Simulation summary

β-tritin tetranitride
functional: DFT-PBEsol
remark: doubtful
ρ_calc: 5.933 g/cm^3
measured: Sn3N4 (γ, spinel, Fd-3m): density 7.42 g/cm³

MnPSe3 (manganese selenophosphate) (space group #148)
functional: rev-vdW-DF2
remark: not the ground state
ρ_calc: 4.754 g/cm^3
average nearest-neighbor distance: 2.326 angstrom
length of lattice vector a: 6.308 angstrom
c: 19.63 angstrom
average distance from the Mn site to its 6 nearest neighbors: 2.662 angstrom
measured: a = 6.387, c = 19.996 Å (rhombohedral layered van der Waals, hexagonal setting, diffraction)

GaAlNSb (space group #156)
functional: DFT-PBE
ρ_calc: 5.333 g/cm^3
average nearest-neighbor distance: 2.277 angstrom
length of lattice vector a: 3.157 angstrom
c: 16.77 angstrom
average distance from the Sb site to its 4 nearest neighbors: 3.071 angstrom

K2SbNbO6 (space group Fm-3m)
functional: DFT-PBEsol
ρ_calc: 5.126 g/cm^3
average nearest-neighbor distance: 2.150 angstrom
length of lattice vector a: 7.958 angstrom
average distance from the Sb site to its 6 nearest neighbors: 1.997 angstrom

IrRhAg6 (space group #187)
functional: DFT-r2SCAN
ρ_calc: 11.94 g/cm^3
average nearest-neighbor distance: 2.825 angstrom
length of lattice vector a: 5.702 angstrom
c: 4.654 angstrom
average distance from the Ag site to its 12 nearest neighbors: 2.852 angstrom

Li3SbTe4 (space group Pm-3m)
functional: DFT-PBEsol
ρ_calc: 5.324 g/cm^3
average nearest-neighbor distance: 2.942 angstrom
length of lattice vector a: 5.883 angstrom
average distance from the Li site to its 6 nearest neighbors: 2.942 angstrom

Sb2Se3 (diantimony triselenide) (space group #62)
functional: PBE+D3(BJ)
ρ_calc: 6.056 g/cm^3
average nearest-neighbor distance: 2.692 angstrom
length of lattice vector a: 11.68 angstrom
cell parameter along the b axis: 3.989 angstrom
c: 11.31 angstrom
first-shell ⟨d⟩ at the Se site: 2.882 angstrom
measured: density 5.84 g/cm³ (orthorhombic), a = 11.68 Å (300 K, on the paper's own axes)

A15 Mo3Ga, +1.2% (110) biaxial strain
functional: DFT-PBEsol
ρ_calc: 9.861 g/cm^3
average nearest-neighbor distance: 2.533 angstrom
shortest Ga–X distance (X in the first shell): 2.732 angstrom
distance from Ga to its farthest first-shell neighbor: 2.774 angstrom
perpendicular strain ε_⊥ along the (110) normal: -0.938 %

α-lithium metagallate
functional: DFT-PBEsol
ρ_calc: 5.093 g/cm^3
average nearest-neighbor distance: 2.038 angstrom
length of lattice vector a: 2.916 angstrom
c: 14.43 angstrom
average distance from the Ga site to its 6 nearest neighbors: 2.004 angstrom
measured: a = 2.911, c = 14.47 Å (α, trigonal); LiGaO2 (orthorhombic, Pna21): density 4.175 g/cm³

LaAu2 (space group #191)
functional: DFT-r2SCAN
ρ_calc: 12.13 g/cm^3
average nearest-neighbor distance: 2.934 angstrom
length of lattice vector a: 4.749 angstrom
c: 3.733 angstrom
average distance from the Au site to its 3 nearest neighbors: 2.742 angstrom

NaBaZrBiO6 (space group #216), +1% (001) biaxial strain
functional: DFT-PBEsol
ρ_calc: 6.340 g/cm^3
average nearest-neighbor distance: 2.250 angstrom
shortest O–X distance (X in the first shell): 2.057 angstrom
distance from O to its farthest first-shell neighbor: 2.109 angstrom
perpendicular strain ε_⊥ along the (001) normal: -0.426 %

PbSnSSe (space group #5)
functional: DFT-PBEsol
ρ_calc: 6.965 g/cm^3
average nearest-neighbor distance: 2.879 angstrom
length of lattice vector a: 14.51 angstrom
cell parameter along the b axis: 8.393 angstrom
c: 8.381 angstrom
interaxial angle β in the conventional cell: 125.2 deg

Ta4CN (space group #149)
functional: DFT-PBEsol
ρ_calc: 15.61 g/cm^3
average nearest-neighbor distance: 2.154 angstrom
length of lattice vector a: 5.314 angstrom
c: 9.785 angstrom

Nb3Sn (space group Pm-3m)
functional: DFT-PBEsol
ρ_calc: 9.102 g/cm^3
average nearest-neighbor distance: 2.949 angstrom
length of lattice vector a: 4.170 angstrom
average distance from the Sn site to its 12 nearest neighbors: 2.949 angstrom
measured: Nb3Sn (Cr3Si type, Pm-3n): density 8.95 g/cm³

YSc2AlN4 (space group I4/mmm)
functional: DFT-PBEsol
ρ_calc: 4.757 g/cm^3
average nearest-neighbor distance: 2.140 angstrom
length of lattice vector a: 4.565 angstrom
c: 8.770 angstrom
average distance from the Al site to its 6 nearest neighbors: 2.196 angstrom

MnCoIr (space group Imma)
functional: DFT-PBEsol
remark: not the ground state
ρ_calc: 12.61 g/cm^3
average nearest-neighbor distance: 2.502 angstrom
length of lattice vector a: 4.626 angstrom
cell parameter along the b axis: 5.086 angstrom
c: 6.853 angstrom
average distance from the Mn site to its 16 nearest neighbors: 2.878 angstrom